Simulation summary

ordered MgZr0.5Ti0.5S3 in R3 (-2% uniaxial strain along [11-20]) was studied in GGA-PBE, where its energy relative to the unstrained cell equals 2.267 meV/atom and its uniaxial stress, positive in tension equals -1.773 GPa.
CoCu2 in I4/mmm was studied in r²SCAN, where its density of states within about 0.2 eV of the Fermi level equals 0.623 states/eV per atom, its mean Fermi velocity equals 4.258 10⁵ m/s, its spin polarisation near the Fermi level equals -56.41 % and its largest spin moment on one atom equals 1.855 μB.
Sn5MgO6 in P4mm (+2.25% biaxial strain in the (001) plane) was studied in LDA, where its volume equals 17.0 Å³ per atom.
Within GGA-PBEsol, Hf2ZrBC2 in P3m1 (+2% uniaxial strain along [0001], other dimensions held) is found to have a density of states within about 0.2 eV of the Fermi level of 0.234 states/eV per atom.
Within rVV10, 12R-PbI2 in R-3m is found to have a lattice constant a of 4.605 Å, a lattice constant c of 41.95 Å, a density of 5.962 g/cm³ and a mean distance to the nearest neighbour of 3.279 Å. As measured, PbI2 (R-3m) has a = 4.557, c = 41.874 Å (diffraction). As measured, PbI2 (P-3m1) has a density of 6.16 g/cm³ (specific gravity).
Pb2ZrGeO6 in Amm2 (Amm2 order with 50% unlike pairs) was studied in SevenNet-0+D3(BJ) (machine-learned potential), where its highest zone-centre vibration of the computed cell equals 809.1 cm⁻¹ and its energy relative to the Pmm2 order equals 13.23 meV/atom.
Within LDA, MgBi2HfO6 in R3 is found to have a calculated band gap of 3.02 eV.
TiWN in P31m was studied in r²SCAN, where its density of states within about 0.2 eV of the Fermi level equals 0.396 states/eV per atom.
Within r²SCAN, K3MoBr6 in Fm-3m is found to have a lattice constant a of 11.29 Å, a density of 3.195 g/cm³ and a mean distance to the nearest neighbour of 2.920 Å.
Li2MnO2F in Cc (+2% biaxial strain in the (001) plane) was studied in GGA-PBEsol (remark: doubtful: the gap is so narrow that the bands may be inverted), where its mean electron mass equals 0.63 electron masses.
MgHg5S3Se3 in Pm was studied in GGA-PBE, where its volume equals 28.7 Å³ per atom.
PtFe4 in I4/mmm was studied in GGA-PBE (remark: doubtful: it includes the strain energy of another functional's geometry), where its energy of formation equals -0.04 eV per atom.
Sc4AlGaN6 in C2/m was studied in GGA-PBE, where its energy of formation equals -1.41 eV per atom.
Within r²SCAN, AuBiS2 in P3m1 (remark: doubtful: it includes the strain energy of another functional's geometry) is found to have an energy of formation of 0.03 eV per atom.
Nb3ReS4Se4 in P3m1 (-1% biaxial strain in the (0001) plane) was studied in PBE+D3(BJ), where its volume equals 19.1 Å³ per atom.
alpha-SnO in P4/nmm was studied in rev-vdW-DF2, where its volume equals 17.9 Å³ per atom. When it is measured, the volume is 18.13 Å³/atom (296 K, diffraction).
ordered Si0.5Ge0.5 in P-3m1 (+1.6% biaxial strain in the (11-20) plane) was studied in GGA-PBE, where its volume equals 22.6 Å³ per atom.
Ag6InSn in P4/mmm was studied in LDA, where its density of states within about 0.2 eV of the Fermi level equals 0.309 states/eV per atom.
Within GLLB-SC, KScSn2O6 in Pmm2 is found to have a calculated band gap of 3.61 eV.
Within GGA-PBEsol, MnTe in P63/mmc is found to have a bulk modulus of 38 GPa. Experiment gives MnTe (F-43m) a bulk modulus of 37 GPa (film, from Brillouin-scattering elastic constants).
TaMoP2Cl2 in P-6m2 was studied in r²SCAN+rVV10 (remark: doubtful: it includes the strain energy of another functional's geometry), where its energy of formation equals -0.49 eV per atom.
AlVC2 in P3m1 was studied in GGA-PBEsol, where its lattice constant a equals 3.347 Å, its lattice constant c equals 12.92 Å, its density equals 4.054 g/cm³, its mean distance to the nearest neighbour equals 1.962 Å, its shortest distance from C to its first shell of neighbours equals 1.895 Å and its longest distance from C to its first shell of neighbours equals 2.161 Å.
BaZnAsI in Pmm2 was studied in GGA-PBEsol, where its density equals 4.451 g/cm³, its mean distance to the nearest neighbour equals 2.853 Å, its lattice constant a equals 4.354 Å, its lattice constant b equals 6.472 Å, its lattice constant c equals 5.355 Å and its mean distance from the Ba site to its 4 nearest neighbours equals 3.344 Å.
Within revPBE, HfNb4N5 in Immm (remark: doubtful: it includes the strain energy of another functional's geometry) is found to have an energy of formation of -0.99 eV per atom.
Within r²SCAN, TaWMoSi6 in Cm (+3% shear strain between [100] and [010]) is found to have a density of states within about 0.2 eV of the Fermi level of 0.240 states/eV per atom.
InGaNAs in P3m1 (-1% biaxial strain in the (11-20) plane) was studied in r²SCAN, where its density of states within about 0.2 eV of the Fermi level equals 0.073 states/eV per atom, its energy relative to the unstrained cell equals 2.237 meV/atom and its mean in-plane stress, positive in tension equals -1.868 GPa.
TiOCl2 in P4/mmm was studied in HSE, where its calculated band gap equals 2.40 eV.
Within r²SCAN, MgZn2Te3 in Cm (+2% uniaxial strain along [100]) is found to have a calculated smallest direct gap of 1.783 eV.
B3 MgTe was studied in LDA, where its volume equals 32.3 Å³ per atom. When MgTe (P63mc) is measured, the volume is 32.42 Å³/atom (diffraction).
Zn3S2Se in P3m1 (+4.5% biaxial strain in the (0001) plane, other dimensions held) was studied in optB88-vdW, where its hole mass (harmonic mean over directions) equals 0.364 m_e, its energy relative to the unstrained cell equals 38.15 meV/atom and its mean in-plane stress, positive in tension equals 5.836 GPa.
Within r²SCAN, Ta3CN2 in C2/m (+1% uniaxial strain along [100]) is found to have a lattice constant a of 10.18 Å, a lattice constant b of 4.367 Å, a lattice constant c of 6.279 Å, a density of 14.74 g/cm³, a mean distance to the nearest neighbour of 2.179 Å and a shortest distance from Ta to its first shell of neighbours of 2.158 Å.
ordered InAl0.5Ga0.5O3 in R3 (at 3 GPa) was studied in GGA-PBEsol, where its calculated band gap equals 2.21 eV.